Calculated properties

We ran r²SCAN on FeKSe2 (C2/c) ((001) in-plane biaxial strain of -1.5%) and found that its hole effective mass m_h* harmonically averaged over directions is 1.024 mₑ, its maximum site-projected spin moment is 3.367 μB, its strain energy per atom is 1.713 meV/atom and its mean in-plane stress σ_∥ (positive = tensile) is -0.603 GPa. In the lab, unstrained FeKSe2 (C2/c) shows an ordered moment of 3 μB (for Fe, moment perpendicular to chain).

When AuPt9Mg2 (P4/mmm) is calculated with HSE06, the calculated energy band gap is 0.0 eV.

When C2H5Cl (P21/c) (pressure: 2 GPa) is calculated with r²SCAN+D3(BJ), the calculated energy band gap is 5.9 eV.

When Au2BaGeS2Se2 (P21212) (in the SrAu2GeS2Se2 lattice) is calculated with HSE06, the calculated energy band gap is 1.8 eV.

When LaAl2Si2 (P4/mmm) is calculated with HSE06, the calculated energy band gap is 0.0 eV.

When Mg6Ba2Si2Ge (Amm2) is calculated with r²SCAN-L, the N(E) within ~0.4 eV of E_F is 0.373 states/eV per atom.

When IrCoRhV (Pmmm) is calculated with PBEsol, the ΔE_f is -0.4 eV/atom.

When HgCaPH (P63mc) is calculated with WC (remark: doubtful: it includes the strain energy of another functional's geometry), the ΔE_f is -0.6 eV/atom.

When RhMo3 (Pm-3n) is calculated with PET-OMAD-S (machine-learned potential), the longitudinal sound velocity v_l (polycrystalline) is 5.927 km/s, the transverse wave speed c_T in a polycrystalline solid is 2.878 km/s and the Debye characteristic temperature from elastic data is 391.1 K.

We ran MACE-MPA-0 (machine-learned potential) on Cu4Co3Fe3 (P3m1) and found that its ΔE_f is 0.1 eV/atom.

When Zn7S2Te5 (R3m) is calculated with Stillinger-Weber (force field), the frequency of the lowest Γ-point optical mode (negative values denote imaginary frequencies) is 29.08 cm⁻¹.

We ran sX-LDA on Mg3HgSe2Te2 (Amm2) and found that its calculated energy band gap is 1.4 eV.

When Cd3SbCl3 (Pm-3m) is calculated with LDA, the N(E) within ~0.2 eV of E_F is 0.116 states/eV per atom.

We ran PBEsol+D3 on an ultrathin sheet of Sb2S3 (uniaxial strain of +1.6% parallel to the shortest primitive vector) and found that its calculated energy band gap is 1.2 eV.

We ran LDA on ZnSbP (R3m) (in the HgSbP lattice) and found that its N(E) within ~0.2 eV of E_F is 0.378 states/eV per atom and its avg. Fermi velocity v_F is 6.704 10⁵ m/s.

We ran MACE-MPA-0 (machine-learned potential) on NiAgCuAl5 (P3m1) and found that its volume is 15 Å^3/atom.

We ran HSE06+D3 on C7H6ClNO2 (P-1) (pressure: 6 GPa) and found that its unit cell dimension a is 3.404 Å, its lattice constant b is 5.245 Å, its c-axis lattice parameter is 16.21 Å, its theoretical density is 2.001 g/cm3, its mean NN distance is 1.192 Å and its shortest H–neighbor distance in the first coordination shell is 1.075 Å. Measurements on C7H6ClNO2 (P-1) find a = 3.872, b = 5.807, c = 17.372 Å (single crystal, 293 K, single-crystal X-ray diffraction, on the paper's own axes).

When BaTaCoO6 (P312) is calculated with MACE-MPA-0 (machine-learned potential), the frequency of the lowest Γ-point optical mode (negative values denote imaginary frequencies) is 35.46 cm⁻¹.

We ran PBEsol on VAg2BeSe4 (I-4) and found that its net spin moment is 0.1 μB/atom.

When Mg2SnO4 (C2/m) (+1.5% uniaxial strain along [100]) is calculated with PBEsol, the electron effective mass is 0.29 mₑ.

We ran PBEsol on CuSr2O2I (R-3m) and found that its theoretical density is 4.712 g/cm3, its mean NN distance is 2.276 Å, its unit cell dimension a is 4.066 Å, its c-axis lattice parameter is 29.38 Å and its average distance from the Cu site to its 2 nearest neighbors is 1.794 Å.

We ran MACE-MPA-0 (machine-learned potential) on GaCo4 (I4/m) and found that its frequency of the lowest Γ-point optical mode (negative values denote imaginary frequencies) is 139.8 cm⁻¹.

When ordered Mg0.8Zn0.2Se (R-3m) (in the Cd4ZnSe5 lattice) is calculated with r²SCAN, the calculated energy band gap is 1.3 eV.

When Mo2Y5Se12 (C2/m) is calculated with BEEF-vdW, the N(E) within ~0.4 eV of E_F is 0.375 states/eV per atom.